formula, symmetry, theory, volume [Å³ per atom], observed
monoclinic Sr2YAlO5, "C2/m, #12", r2SCAN+rVV10, 12.9, -
hexagonal Ni2InGaO5, "P6_3/mmc, #194", r2SCAN+U, 10.8, -
rhombohedral Ga2GeSb, "R3m, #160", r2SCAN+rVV10, 25.3, -
monoclinic Bi2CoMnO6, "C2/c, #15", r2SCAN+U, 11.9, -
O3-NaRhO2, -, r2SCAN, 10.7, volume 10.75 Å³/atom (diffraction)
orthorhombic Sc2SnO4, "Pca2_1, #29", r2SCAN+rVV10, 14.0, -
cubic VRh, "Pm-3m, #221", r2SCAN, 13.9, VRh (P4/mmm): volume 13.58 Å³/atom (diffraction)
monoclinic TiMn3RuP4, "C2/m, #12", r2SCAN+rVV10, 13.9, -
monoclinic Nb3Rh2As2, "P2_1/m, #11", r2SCAN+rVV10, 15.8, -
TiGeSi, Cmcm, r2SCAN, 15.2, -
tetragonal CuPdO2, "P4_2/mmc, #131", r2SCAN+U, 11.7, -
rhombohedral Fe3Ga2, "R-3m, #166", r2SCAN, 13.7, -